formula & space group & case & theory & remark & result & measured \\
\hline
tetragonal CsRb3Pd2H8 & #81 & P = 4 GPa & DFT-PBEsol & - & mean electron effective mass 1.10 electron masses & - \\
tetragonal RhCoAl2 & #123 & P4/mmm-type order, 67% pairs of dissimilar atoms & PET-OMat-S (machine-learned potential) & - & bulk modulus 180 GPa & - \\
C18H16N4O2 & P-1 & at 6 GPa & HSE06+D3(BJ) & - & volume 7.2 Å³ per atom & C18H16N4O2 (P-1) at ambient pressure: volume = 9.43 Å³/atom (293 K, diffraction) \\
cubic BaZrO3 & #221 & - & DFT (LDA) & - & mean electron effective mass 0.49 electron masses & - \\
hexagonal Ti2CSb & #194 & - & DFT-HSE06 & - & density of states within about 0.2 eV of the Fermi level 0.526 states/eV per atom & - \\
orthorhombic CF4 & #43 & - & r2SCAN+D3(BJ) & - & volume 12.5 Å³ per atom & CF4 (C2/c): volume = 13.32 Å³/atom (diffraction) \\
BaAgZn6 & P4/mmm & - & BEEF-vdW & - & density of states within about 0.2 eV of the Fermi level 0.511 states/eV per atom & - \\
AgPS & Pnma & +1.5% shear strain between [010] and [100] & DFT-PBEsol & - & density of states within about 0.4 eV of the Fermi level 0.070 states/eV per atom; energy relative to the unstrained cell 0.100 meV/atom; shear stress 0.110 GPa & - \\
Zn2PN3 & Cmc21 & +2% biaxial strain in the (001) plane & DFT-HSE06 & - & volume 10.8 Å³ per atom & - \\
trigonal MgPbSnSe3 & #156 & at the lattice parameters of MgPbSnS3 & DFT-PBEsol & - & theoretical band gap 0.00 eV & - \\
Ga2Sc3N5 & C2/m & +2% biaxial strain in the (010) plane & PET-OMat-S (machine-learned potential) & - & energy relative to the unstrained cell 9.499 meV/atom; mean in-plane stress, positive in tension 6.619 GPa & - \\
orthorhombic Mg3VO4 & #65 & - & DFT-r2SCAN & - & lattice constant a 6.008 Å; lattice constant b 8.476 Å; lattice constant c 2.962 Å; density 4.136 g/cm³; mean distance to the nearest neighbour 2.095 Å & - \\
monoclinic ZrTiSe3Te & #8 & -2% (100) biaxial strain & DFT (LDA) & - & density of states within about 0.2 eV of the Fermi level 0.261 states/eV per atom & - \\
Y4CoCuS2 & Amm2 & - & DFT-PBEsol & - & density of states within about 0.2 eV of the Fermi level 0.620 states/eV per atom & - \\
tetragonal Zr2AuNiCu2In2 & #115 & - & DFT (LDA) & doubtful: it includes the strain energy of another functional's geometry & formation energy -0.37 eV per atom & - \\
trigonal Rb2Cd2PAs & #156 & at the lattice parameters of Rb2Ge2PAs & HSE12s & - & theoretical band gap 0.00 eV & - \\
trigonal W2MoSe4Te2 & #156 & - & PBEsol+DMFT & - & largest lasting moment of a d shell in the paramagnet 0.000 μB; largest instantaneous moment of a d shell 1.765 μB & - \\
monoclinic La4BiSbSe2 & #10 & - & DFT-r2SCAN & - & volume 32.2 Å³ per atom & - \\
Ti4Ni4GeSi3 & Pm & +1% uniaxial strain along [100], other dimensions held & PET-OMat-S (machine-learned potential) & - & energy relative to the unstrained cell 1.001 meV/atom; uniaxial stress, positive in tension 2.386 GPa & - \\
cubic RbFeCl3 & #221 & - & PBEsol+SOC & - & largest spin moment on one atom 3.298 μB; largest orbital moment on one atom, in size 0.248 μB & RbFeCl3 (P63/mmc): ordered moment = 2 μB (for Fe, 1.6 K, neutron powder diffraction) \\
hexagonal Hf4Al3 & #191 & - & DFT-r2SCAN & - & lattice constant a 5.325 Å; lattice constant c 5.404 Å; density 9.946 g/cm³; mean distance to the nearest neighbour 2.761 Å; shortest distance from Hf to its first shell of neighbours 2.596 Å; longest distance from Hf to its first shell of neighbours 3.337 Å & a = 5.334, c = 5.429 Å (powder), density = 9.844 g/cm³ (X-ray) \\
orthorhombic Nb2Pt2GeSi & #26 & - & OFR2 & doubtful: it includes the strain energy of another functional's geometry & formation energy -0.68 eV per atom & - \\
tetragonal Y2Co5P2 & #123 & +3% (001) biaxial strain & MGGAC & - & net magnetic moment 0.49 μB per atom & - \\
monoclinic Hf3Nb2N5 & #12 & - & PET-OMAD-S (machine-learned potential) & - & lowest optical phonon at the zone centre (negative if imaginary) 73.80 cm⁻¹ & - \\
tetragonal Cu4AgAl5 & #123 & - & AM05 & - & density of states within about 0.2 eV of the Fermi level 0.320 states/eV per atom & - \\
monoclinic Pb3HgSSe3 & #8 & - & DFT (LDA) & - & theoretical smallest direct gap 0.580 eV & - \\
rhombohedral C6H18Cr2N12 & #148 & uniaxially strained by -1.6% along [1-100] & r2SCAN+rVV10 & - & largest spin moment on one atom 2.696 μB; energy relative to the unstrained cell 0.163 meV/atom; uniaxial stress, positive in tension -0.324 GPa & - \\
tetragonal Mo2FePt9 & #123 & at the lattice parameters of Cr2FePt9 & DFT-r2SCAN & - & net magnetic moment 0.63 μB per atom & - \\
trigonal Fe2Ni & #164 & -3% (11-20) biaxial strain & DFT-PBEsol & - & lattice constant a 3.890 Å; lattice constant c 2.344 Å; density 9.003 g/cm³; mean distance to the nearest neighbour 2.326 Å; shortest distance from Fe to its first shell of neighbours 2.317 Å; longest distance from Fe to its first shell of neighbours 2.450 Å & - \\
rhombohedral TaV2MoO6 & #146 & - & DFT-r2SCAN & - & lattice constant a 4.980 Å; lattice constant c 14.95 Å; density 7.367 g/cm³; mean distance to the nearest neighbour 2.014 Å; shortest distance from Ta to its first shell of neighbours 2.034 Å; longest distance from Ta to its first shell of neighbours 2.110 Å & - \\
rhombohedral RuAgF6 & #148 & uniaxially strained by +1.2% along [0001] & DFT-HSE06 & doubtful: the cell may not be fully relaxed & mean transverse strain -0.430 % & - \\
tetragonal Ca2FeO3Cl & #129 & -1% (001) biaxial strain & DFT-PBEsol & - & density of states within about 0.4 eV of the Fermi level 0.406 states/eV per atom; spin polarisation near the Fermi level -65.18 %; largest spin moment on one atom 3.225 μB; energy relative to the unstrained cell 2.068 meV/atom; mean in-plane stress, positive in tension -1.461 GPa & Ca2FeO3Cl (P4/nmm): ordered moment = 3.89 μB (for Fe, at 4 K, by neutron diffraction, on a powder) \\